Calculated properties

Formula	Space group	System	measured	Functional	Remark	Result
La2Pd2In	P4/mbm	-	-	AM05	doubtful	electronic DOS in a window of about ±0.2 eV centered on the Fermi energy 0.573 states/eV per atom
Cu3PS4 (copper(I) tetrathiophosphate)	I-42m	-	Cu3PS4 (Pmn21): highest zone-centre phonon 539 cm⁻¹ (298 K, A' mode, IR and Raman)	PBEsol	without LO-TO splitting	highest phonon wavenumber at q = 0 (without LO–TO splitting) 458 1/cm
TaMoCN	P63mc	P3m1 ordered phase, 25% dissimilar pairs	-	PET-MAD-S 1.6 (machine-learned potential)	-	average volume per atom 10.8 Å³ per atom
Ag4CuCl5	R3m	-	-	vdW-DF-C09	-	orientationally averaged effective hole mass (harmonic average) 1.628 m_e
CeAu2Ga2	I4/mmm	-	-	HSE06	-	computed VBM–CBM gap 0.00 eV
LiNiC2O6	R-3	-	-	HSE06	-	average volume per atom 9.2 Å³ per atom
ordered ScTa0.5Nb0.5N2O	Pm	-	-	PBEsol	-	orientationally averaged effective hole mass (harmonic average) 1.055 m_e; VRH shear modulus G 57.31 GPa; Young's modulus (Voigt–Reuss–Hill average) 156.5 GPa; Voigt-Reuss-Hill Poisson ratio ν_VRH 0.365; polycrystalline longitudinal sound velocity 6.543 km s⁻¹
Hf2ScN	P63/mmc	-	-	PET-MAD-S 1.6 (machine-learned potential)	-	average volume per atom 17.8 Å³ per atom
YCoIn5	P4/mmm	+0.8% strain applied along the [001] axis	-	LDA	-	electronic DOS in a window of about ±0.2 eV centered on the Fermi energy 0.332 states/eV per atom; strain energy per atom 0.467 meV/atom; longitudinal stress in uniaxial tension (+) or compression (−) 0.925 GPa
Ba2TiMoO6	Fm-3m	-	-	PBEsol	-	bulk modulus B 186 GPa
zircon-type ytterbium vanadate	-	-	volume 12.87 Å³/atom (diffraction)	PET-OMat-S (machine-learned potential)	-	average volume per atom 13.2 Å³ per atom
GaAl4BP6	Cm	+3% strain along the [010] axis, no transverse cell relaxation	-	HSE06	-	computed minimum direct band gap 1.832 eV; orientationally averaged effective hole mass (harmonic average) 0.373 m_e
Ca2TeSe2	I4/mmm	-	-	PBEsol	-	photon energy at which the absorption coefficient reaches 10 μm⁻¹ 1.715 eV; power reflection coefficient at 589 nm 34.57 %; index of refraction n for 589 nm light 3.717; k at 589 nm 0.687; index of refraction n for 193 nm light 1.702; k at 193 nm 1.867
SnZnSe2	P3m1	-	-	BEEF-vdW	-	E_f -0.46 eV per atom
delafossite PtCoO2	-	-2% strain applied along the [1-100] axis	-	r2SCAN	-	average volume per atom 10.1 Å³ per atom
TaRu2RhAl2	P4mm	-	-	PET-OMat-S (machine-learned potential)	-	elastic stiffness coefficient c44 92.18 GPa; Voigt-Reuss-Hill Poisson ratio ν_VRH 0.296; polycrystalline longitudinal sound velocity 5.660 km s⁻¹; polycrystalline shear wave velocity 3.045 km s⁻¹; Debye temperature (elastic) 414.8 K